Computed values

G₀W₀@r²SCAN gives intermetallic NbPt2 [Immm] a G0W0 electron lifetime at 2 eV of 8.2 fs, a G0W0 electron inelastic mean free path at 2 eV of 3.1 nm, a G0W0 electron inelastic mean free path at 5 eV of 1.49 nm, a τh at 2 eV (G₀W₀) of 8.8 fs and a G0W0 hole inelastic mean free path at 2 eV of 2.9 nm.

HSE06 predicts that the silver tungsten oxide Ag2W2O7 [P-1] has a calculated smallest valence-to-conduction band separation at the same k-point of 3.77 eV, a crystallographic density Dx of 7.05 g/cc and a decomposition energy ΔEd (compound minus competing phases) of -12 meV per atom.

r²SCAN+U predicts that Mg2MnNb2O8 [C2/c] has a formation energy of -2.93 eV atom⁻¹.

HSE06, on the structure from r²SCAN, of the electrons alone, at long wavelengths gives hexagonal YGaO3 [P63cm] a birefringence at the HSE06 level of 0.004 and a n (HSE06) of 1.924.

derived from AMSET without the carriers' screening of phonons (r²SCAN's bands fitted to HSE06's, with spin-orbit coupling), and from the phonons' Boltzmann equation (r²SCAN+rVV10) gives Cd3ZnSe4 [P-43m] an n-type zT_max at 600 K with κ_lat extrapolated from 300 K of 0.105.

r2SCAN predicts that intermetallic YPd2Al3(30-31) [P6/mmm] has a surface formation energy of 1.62 J m-2.

r2SCAN predicts that the magnesium silicide MgSi23 [Pm-3n] has a volume of 22.1 Å3/atom.

r2SCAN predicts that intermetallic VAl [Cmmm] has a volume of 14.5 Å3/atom.

Boltzmann equation in the hybrid HSE06 predicts that BiNiIO6 [P-31c] has an off-diagonal share of the lattice thermal conductivity at 300 K in an HSE06 BTE calculation of 8.40 % and a HSE06-BTE average phonon linewidth normalized by frequency at 300 K of 1.67 %.

r²SCAN+rVV10 gives orthorhombic SiS2 a volume of 24.3 Å3/atom. Experimentally, it has a volume of 24.65 Å³/atom (diffraction).

r2SCAN predicts that the (021) surface of CaSi2O5 [Pbam] has a surface formation energy of 1.01 J m-2.

r²SCAN+rVV10 gives the zinc manganese sulfide Zn3MnS4 [I-42m] a wavenumber of the lowest optical phonon at the Γ point of 89 cm-1.

r²SCANh predicts that spinel Na2WO4 has a magnetic moment of 0.00 μ_B/atom.

Boltzmann equation in r²SCAN+rVV10 gives the magnesium cadmium sulfide MgCd3S4 [I-42m] (temperature: 300) a r²SCAN+rVV10 κl,avg at T = 300 K of 7.21 W m-1 K-1, a minimum principal component of κph(300 K) from the BTE at the r²SCAN level of 6.74 W m-1 K-1, a ratio of largest to smallest principal lattice thermal conductivity at 300 K from the phonon Boltzmann equation at the r²SCAN level of 1.11, an average frequency-normalised phonon linewidth at 300 K (Boltzmann transport, r2SCAN) of 1.26 % and a coherence fraction κC/(κP + κC) at 300 K from r2SCAN BTE calculations of 1.44 %.

r2SCAN predicts that intermetallic Hf5Rh2In4(110) [Pbam] has a surface formation energy of 1.74 J m-2.

r2SCAN gives Cu3Au-type Zr3In(100) a surface formation energy of 1.71 J m-2.